DFT results

CsRb3Ni2O4 (space group Amm2, no. 38) | LDA (remark: doubtful: it includes the strain energy of another functional's geometry) | energy of formation -1.21 eV/atom
TaRhCoCu (space group F-43m, no. 216) | PBEsol | density of states within about 0.2 eV of the Fermi level 0.296 states/eV per atom | mean Fermi velocity 4.128 10⁵ m/s | shear modulus (Hill average) 48.17 GPa | Young's modulus (Hill average) 135.7 GPa | elastic constant C11 257.0 GPa | elastic constant C12 240.5 GPa
BaCaO2 (space group P6_3/mmc, no. 194) | HSE06 | elastic Debye temperature 396.0 K
CdMgSe2 (space group Pmc21) | SG4 | energy of formation -0.84 eV/atom
yttrium oxyfluoride (space group Pnma, no. 62) | LDA (remark: doubtful: it relaxed to a cell whose proportions differ from the given one's by over 8%) | volume 12.3 Å³/atom; vs experiment: YOF (R-3m): volume = 13.10 Å³/atom (diffraction)
SrAl4 (space group I4/mmm) | r²SCAN | Drude plasma energy (mean over directions) 6.046 eV | Drude plasma energy (in the basal plane) 5.201 eV | Drude plasma energy (along c) 7.454 eV | resistivity times mean free path, ρλ (mean over directions) 12.28 10⁻¹⁶ Ω m² | resistivity times mean free path, ρλ (in the basal plane) 16.33 10⁻¹⁶ Ω m² | resistivity times mean free path, ρλ (along c) 8.203 10⁻¹⁶ Ω m²
RhAsS (space group P213) | LDA (remark: doubtful: it includes the strain energy of another functional's geometry) | energy of formation -0.76 eV/atom
TeSe2 (space group R-3m, no. 166) | LDA | calculated band gap 0.00 eV
Ag3NbS4 (space group I-43m, no. 217) | PBEsol | energy of formation -0.31 eV/atom
PbSi3 (space group P-4m2, no. 115), constrained to the SnSi3 lattice | r²SCAN | density of states within about 0.2 eV of the Fermi level 0.041 states/eV per atom
Gd3CoSn (space group Pm-3m) | mBEEF | net moment 4.49 μB/atom
InAl3Sb3As (space group R3m, no. 160) | r²SCAN (remark: doubtful: the gap is so narrow that the bands may be inverted) | mean electron mass 0.08 m_e
Rb3NaAuICl2 (space group Pm), +0.75% shear strain between [100] and [010] | PBEsol | lowest optical phonon at the zone centre (negative if imaginary) 27.76 cm⁻¹
L12 FePd3 (space group Pm-3m), +1.5% biaxial strain in the (110) plane | HSE06 | density of states within about 0.2 eV of the Fermi level 0.358 states/eV per atom | spin polarisation near the Fermi level -36.52 % | largest spin moment on one atom 3.857 μB | energy relative to the unstrained cell 5.573 meV/atom | mean in-plane stress, positive in tension 4.023 GPa; vs experiment: unstrained FePd3 (ordered AuCu3 type, Pm-3m): ordered moment = 2.73 μB (for Fe)
Cs2GeF2Cl4 (space group I4/mmm, no. 139) | PBEsol | mean electron mass 0.75 m_e
Zr2NiP (space group Amm2, no. 38) | GAM | density of states within about 0.2 eV of the Fermi level 0.654 states/eV per atom | mean Fermi velocity 2.971 10⁵ m/s | Drude plasma energy (mean over directions) 3.124 eV | resistivity times mean free path, ρλ (mean over directions) 16.42 10⁻¹⁶ Ω m²